formula; space group; case; theory; remark; result; expt.
Y3Au2In; P4/mmm; -; PET-OMat-S (machine-learned potential); -; bulk modulus 71 GPa; -
nickel monosilicide (NiSi); No. 59; +1.5% shear strain between [010] and [100]; LDA; without LO-TO splitting; highest zone-center phonon frequency 433 cm-1; NiSi (Pnma): highest zone-centre phonon 398 cm⁻¹ (film, Raman scattering at room temperature)
Sc₂Cu₂C; No. 166; on the lattice of Sc2Ag2C; HSE06; -; computed band gap 0.00 eV; -
NbVN₂; No. 26; -; SevenNet-0 (machine-learned potential); -; volume 10.1 Å³/atom; -
ordered Mg₀.₅Cd₀.₅S; No. 115; -1.2% biaxial strain in the (001) plane; r²SCAN; -; computed smallest direct gap 2.629 eV; -
ordered Mg₀.₂₅Hg₀.₇₅Te; No. 121; -; HSE06; -; computed smallest direct gap 0.731 eV; -
CsHBrI; Pm; -; PBEsol; -; elastic Debye temperature 103.0 K; -
Ni4BC; P4/mmm; -; r²SCAN; -; lowest optical phonon at the zone centre (negative if imaginary) 79.73 cm⁻¹; -
Ga2SbAs; Cm; -; PBEsol; -; "highest zone-centre vibration of the computed cell 254.4 cm⁻¹; energy of mixing from GaSb and GaAs in the R-3m structure 7.860 meV/atom"; -
ordered GaP₀.₂₅As₀.₂₅Sb₀.₅; No. 25; -0.75% uniaxial strain along [010]; HSE06; without LO-TO splitting; highest zone-center phonon frequency 335 cm-1; -
Ba₂HgO₃; No. 166; -; revTPSS; -; computed band gap 2.41 eV; -
Heusler MnCo₂Sn; -; -1.5% uniaxial strain along [110]; PBEsol; -; volume 12.8 Å³/atom; unstrained MnCo2Sn (Fm-3m): volume 13.57 Å³/atom (diffraction)
MgS₂; No. 58; on the lattice of MgSe2; DD-r²SCANH; -; computed smallest direct gap 3.470 eV; -
Cs₅AuBr₄; No. 139; -; PBEsol; -; computed band gap 2.71 eV; -
ordered AlP₀.₂₅As₀.₅Sb₀.₂₅; No. 121; -; HSE06; -; computed band gap 1.82 eV; -
CaInO₆I; No. 149; -; r²SCAN; -; computed smallest direct gap 3.124 eV; -
Cs2RbKCl3F; Pm; -; PBEsol; -; volume 34.5 Å³/atom; -
SnSi3Ge4; R3m; -; HSE06; doubtful: it includes the strain energy of another functional's geometry; formation energy 0.07 eV/atom; -
SrAuCuSi₂; No. 119; -; optB88-vdW; -; density of states within about 0.2 eV of the Fermi level 0.317 states/eV per atom; -
TaNb2N3; P4/mmm; -; MS1; -; density of states within about 0.2 eV of the Fermi level 0.753 states/eV per atom; -
Nb4TaMo; P-3m1; -; SG4; -; volume 17.1 Å³/atom; -
HfRh2Pt; P4/mmm; -; PBEsol; -; elastic Debye temperature 398.5 K; -
RbKS; No. 129; -; HSE06; -; volume 34.1 Å³/atom; -
Bi₂SeO₆; No. 68; -; r²SCAN; without LO-TO splitting; highest zone-center phonon frequency 859 cm-1; -